First-principles data

According to HISS+SOC, a thin (110)-oriented layer of SrLaAgIn (thickness ≈ 8 Å, Al substituted for the outermost In) has a calculated bandgap energy of 0.0 eV. At the HSE06 hybrid DFT level, monoclinic Hf₂Zr₂Zn₂In₅ (Pm, no. 6) shows a calculated bandgap energy of 0.0 eV. At the HISS level, cubic FrK₂As (Fm3̄m, no. 225) shows a calculated bandgap energy of 1.4 eV. At the HISS level, the (11-20) surface of ZrAuIn (P63mc) (4.6 Å film) shows a calculated bandgap energy of 0.0 eV. According to HSE06 hybrid DFT, the (001) surface of tetragonal Rb₂CdF₄ (I4/mmm, no. 139) (6.9-Å-thick slab) has a calculated bandgap energy of 5.7 eV. According to vdW-DF2, the (111) surface of cubic Ba₂OsH₆ (Fm3̄m, no. 225) (4.6-Å-thick slab) (remark: doubtful: the pseudopotential, basis or grid may have caused an error) has a calculated bandgap energy of 2.0 eV. At the HSE06 hybrid DFT level, the (110) surface of tetragonal Hf₅Rh₄Cu (P4/mmm, no. 123) (9.2-Å-thick slab) shows a calculated bandgap energy of 0.0 eV. According to HSE06 hybrid DFT, the (010) surface of monoclinic LaAu₃Ge (Cm, no. 8) (13.0-Å-thick slab) has a calculated bandgap energy of 0.0 eV. At the HISS level, the (101) surface of tetragonal Sr₃Mg₂ (P4/mmm, no. 123) (12.3-Å-thick slab) shows a calculated bandgap energy of 0.0 eV. According to HSE06 hybrid DFT, the (110) surface of MnCo4Ga5 (P4/mmm) (4.0 Å film) has a calculated bandgap energy of 0.0 eV. According to PBE0-1/3, rhombohedral zirconium diselenide (R3̄m, no. 166) has a calculated bandgap energy of 2.1 eV. When ZrSe2 (P-3m1) is measured, the band gap is 1.12 eV (single crystal, optical absorption). According to DFT (PBEsol), the (100) surface of tetragonal ordered Mg₀.₅Cd₀.₂₅Zn₀.₂₅Se (I4̄2m, no. 121) (8.9-Å-thick slab) has a calculated bandgap energy of 0.4 eV.